Computed values

crystal, space group, case, theory, remark, result, measured
NiSnO3, R-3, "(0001) surface, 9.2 Å film", r2SCAN, -, maximum site-projected spin moment 1.666 μ_B, -
rhombohedral B13C2, -, -, PBEsol, -, average DOS within approximately ±0.4 eV of the Fermi level 0.219 states/eV per atom, -
monoclinic Ge8Si3Sn3, Cm, -, BEEF-vdW, -, average DOS within approximately ±0.4 eV of the Fermi level 0.071 states/eV per atom, -
orthorhombic S2SeY2, Immm, "(010) surface plane, 10.7 Å slab", HSEsol, doubtful: it includes the strain energy of another functional's geometry, surface formation energy 0.48 J/m², -
orthorhombic Ba2O5W, Pnma, "scandium incorporated on the tungsten sublattice (Sc_{W}), 1 of 4 replaced", HSE06, -, theoretical largest eigenvalue gap in the neighborhood of the Fermi level 1.677 eV; theoretical energy gap between occupied and unoccupied states 1.422 eV; net spin magnetization integrated over the cell 3 μ_B; maximum site-projected spin moment 0.955 μ_B, "undoped Ba2O5W (Pnma): band gap 3.9 eV (powder, UV-vis diffuse reflectance)"
tetragonal AtFPb, P4/nmm, -, rev-vdW-DF2, -, theoretical energy gap 1.50 eV, -
B11 AuTi, P4/nmm, "(100) surface plane, 5.0 Å slab", MS-B86bl, -, average DOS within approximately ±0.2 eV of the Fermi level 1.482 states/eV per atom, -
orthorhombic BaCdS2, Pnma, "(001) surface plane, 20.7 Å slab", r2SCAN, doubtful: it includes the strain energy of another functional's geometry, surface formation energy 0.57 J/m², -
hexagonal B2Nb4SSn, P-6m2, -, PBEsol, -, average DOS within approximately ±0.2 eV of the Fermi level 0.404 states/eV per atom; G_VRH 107.2 GPa; VRH Young's modulus 268.5 GPa; elastic stiffness constant C11 295.4 GPa; elastic stiffness constant C12 93.67 GPa; elastic stiffness constant C13 140.9 GPa, -
monoclinic NiO4W, P2/c, -, HSE06, not the ground state, theoretical largest eigenvalue gap in the neighborhood of the Fermi level 3.475 eV; theoretical energy gap between occupied and unoccupied states 3.475 eV; maximum site-projected spin moment 1.731 μ_B, "optical gap 3.0 eV (from a Tauc plot that assumes an indirect gap, at room temperature, by optical absorption, on a platelet of compacted powder), ordered moment 2.25 μB (for Ni, by neutron diffraction, on a single crystal)"
hexagonal AgS2Ta, P6_3/mmc, "(10-10) surface plane, 8.5 Å slab", HISS+SOC, doubtful: it includes the strain energy of another functional's geometry, surface formation energy 1.12 J/m², -
wolframite-type GaNbO4, -, "(001) surface plane, 7.4 Å slab", TM, -, theoretical energy gap 2.82 eV, -
monoclinic S4Se2Sn2V, C2/m, "freestanding sheet, layer count 1", r2SCAN+D3(BJ), -, cleavage energy Ecl 0.31 J/m², -
orthorhombic GaLa2NiSi2, Imm2, "(100) surface plane, 8.3 Å slab", r2SCAN, -, average nearest-neighbour interatomic distance 2.594 Å; slab thickness between the outermost nuclei 6.737 Å; minimum interatomic distance 2.277 Å, -
Cl6Cu2Mo, -, "neutral copper monovacancy (V_{Cu}) in a sheet, 36-atom cell, chemical potentials of the pure elements", r2SCAN+D3(BJ), doubtful: it includes the strain energy of another functional's geometry, energy of formation 0.39 eV, -
monoclinic Ag2Au4Cd2Sn, C2/m, -, BEEF-vdW, -, average volume per atom 20.6 A^3/atom, -